Computed values

[DFT (r2SCAN)] Ta₂ReSi [P4₂/nbc, tetragonal], (210) surface plane: workfunction = 4.39 eV
[r2SCAN+U] Cu₄CoSc₂AlF₂₄ [P2/m, monoclinic]: formation enthalpy = -2.58 eV/atom
[r2SCAN+U] MnF₂ [Fd-3m, cubic]: ρ_calc = 1.60 g cm⁻³; vs experimental value: MnF2 (tetragonal, P42/mnm): density 3980 kg/m³ (298 K)
[r2SCAN+U] Ti₂RuO₅ [Pmn2₁, orthorhombic]: ρ_calc = 5.35 g cm⁻³, decomposition energy (negative if stable) = 56 meV per atom, electronic density of states at the Fermi level N(E_F) = 0.12 per eV per atom
[r2SCAN+rVV10] LaMg₂MnGaP₄ [Pnma, orthorhombic]: net magnetization = 0.00 Bohr magnetons per atom
[r2SCAN+rVV10] HfSbPS6 [P21/c]: ρ_calc = 3.69 g cm⁻³, decomposition energy (negative if stable) = 29 meV per atom, cohesive energy per atom = 4.28 eV/atom
[hybrid DFT (HSE06)] Na3Li2Fe3Zr2Ti2O15 [P3]: computed lowest direct bandgap = 3.38 eV
[DFT (r2SCAN)] NiPt [Pmma, orthorhombic], (211) surface plane: workfunction = 5.06 eV
[r2SCAN+U] LiCrO₂ [Cmc2₁, orthorhombic]: volume per atom = 8.9 Å³/atom; vs experimental value: LiCrO2 (R-3m): volume 8.76 Å³/atom (diffraction)
[r2SCAN+rVV10] ZnGa(CN2)N [Pmn21]: volume per atom = 11.5 Å³/atom
[hybrid DFT (HSE06)] Mg₂Sc₃ZrON₅ [Pm, monoclinic]: computed lowest direct bandgap = 2.00 eV, computed E_gap with SO coupling = 2.00 eV
[DFT-PBEsol] Ni9Ge [P4/m], (121) surface: workfunction = 5.17 eV
[DFT (r2SCAN)] Mn6RhAl [Amm2], (100) surface: surface energy γ = 1.68 J m-2
[DFT (r2SCAN)] Hf3Cr3Si3H2 [Pmmn], (102) surface: surface energy γ = 1.62 J m-2
[hybrid DFT (HSE06)] Lu₂Sc₇N₉ [R-3, rhombohedral]: computed band gap E_g = 0.87 eV
[DFT (r2SCAN)] Nb₆Mn₆ZnGaSi₄ [P3, trigonal]: modulus of rigidity (G) = 99 GPa, Young's modulus = 244 GPa
[DFT (r2SCAN)] HfMnZn₂ [P3m1, trigonal]: formation enthalpy = -0.15 eV/atom
[DFT (r2SCAN)] Mg₃Cd₂O₅ [P6₃/mmc, hexagonal]: net magnetization = 0.00 Bohr magnetons per atom
[DFT (r2SCAN)] Sc₉Ti₁₃N₂₆ [C2/m, monoclinic]: ρ_calc = 4.41 g cm⁻³, decomposition energy (negative if stable) = 43 meV per atom, cohesive energy per atom = 6.47 eV/atom, electronic density of states at the Fermi level N(E_F) = 0.10 per eV per atom
[HSE06+D3] C₂₀H₁₈O₂N₄ [P-1, triclinic]: volume per atom = 9.8 Å³/atom
[DFT (r2SCAN)] VTlH [P2₁/m, monoclinic]: maximum local magnetic moment = 1.42 μB, μ_0M = 0.00 T, modulus of the electron spin polarization P(E_F) = 0.00 %
[r2SCAN+rVV10] ScGeF₇ [Imma, orthorhombic]: ρ_calc = 3.32 g cm⁻³, cohesive energy per atom = 4.95 eV/atom
[r2SCAN+rVV10] Fe₃TaSe₅ [C2, monoclinic]: volume per atom = 22.1 Å³/atom
[DFT (r2SCAN)] La₂Fe₃CoGe₄ [C222, orthorhombic]: formation enthalpy = -0.46 eV/atom
[DFT (r2SCAN)] CaFeIn [Imma, orthorhombic] (remark: the magnetic order is undecided): maximum local magnetic moment = 2.88 μB, μ_0M = 0.43 T, modulus of the electron spin polarization P(E_F) = 24 %, E(lowest non-FM order) − E(FM) = 0.0 meV per magnetic atom
[DFT (r2SCAN)] BaAg4O3 [R-3m]: ρ_calc = 7.97 g cm⁻³, decomposition energy (negative if stable) = 205 meV per atom, cohesive energy per atom = 3.43 eV/atom, electronic density of states at the Fermi level N(E_F) = 0.31 per eV per atom
[r2SCAN+U] Ni₂CoMoO₆ [P2/c, monoclinic]: ρ_calc = 5.62 g cm⁻³, decomposition energy (negative if stable) = 99 meV per atom
[DFT (r2SCAN)] HfNbNi₂ [P4/mmm, tetragonal]: ρ_calc = 10.68 g cm⁻³, decomposition energy (negative if stable) = 198 meV per atom, cohesive energy per atom = 5.70 eV/atom, electronic density of states at the Fermi level N(E_F) = 0.85 per eV per atom
[DFT (r2SCAN)] Mo3Mn [P4/mmm]: maximum local magnetic moment = 2.93 μB, μ_0M = 0.33 T, modulus of the electron spin polarization P(E_F) = 31 %, E(lowest non-FM order) − E(FM) = 20 meV per magnetic atom
[the RPA on formation and cohesion (on r2SCAN's orbitals)] Be₂B₂O₅ [P2₁, monoclinic]: RPA formation energy = -2.80 eV/atom, E_coh (RPA) = 6.12 eV/atom
[r2SCAN+U] LaMnRhO₄ [P-1, triclinic]: net magnetization = 0.00 Bohr magnetons per atom
[DFT (r2SCAN)] VNiSb [P6₃/mmc, hexagonal]: net magnetization = 0.00 Bohr magnetons per atom